First-principles data

Within r²SCAN, Ir3GdB2 [P6/mmm] is found to have a theoretical density of 15.62 g/cm3, a cohesive energy (E_coh) of 7.03 eV per atom and a N(EF) of 0.14 per eV per atom.

Within r2SCAN+U, Cr4Sb3AsO16 [Immm] is found to have a cell volume per atom of 10 Å³/atom.

WMn2Co4Ga [P4/mmm] was studied in r²SCAN, where its largest atom-resolved magnetic moment equals 3.43 Bohr magnetons, its Js equals 1.31 T, its abs(P(EF)) equals 85 % and its energy change from FM to the most stable non-FM ordering equals 111 meV per magnetic atom.

Within GGA-PBE, NiScAs [P-62m] is found to have a formation energy from the elements of -1.0 eV per atom.

Within GGA-PBE, MgTiB2H2 [R3m] is found to have a theoretical density of 3.17 g/cm3, a formation energy ΔEcp relative to the most competing phases of 205 meV per atom, a cohesive energy (E_coh) of 4.39 eV per atom and a N(EF) of 0.14 per eV per atom.

Na2TeO4 [Pbcn] was studied in r²SCAN, where its calculated electronic band gap equals 2.8 eV.

Within r2SCANh, MnO2 [I4_1/amd] is found to have a cell volume per atom of 10 Å³/atom. Experimentally, MnO2 (P42/mnm) has a volume of 9.25 Å³/atom (diffraction).

Within the RPA on the volume (on PBE's orbitals), LuCsS2 [R-3m] is found to have a V_RPA of 27.68 Å³/atom.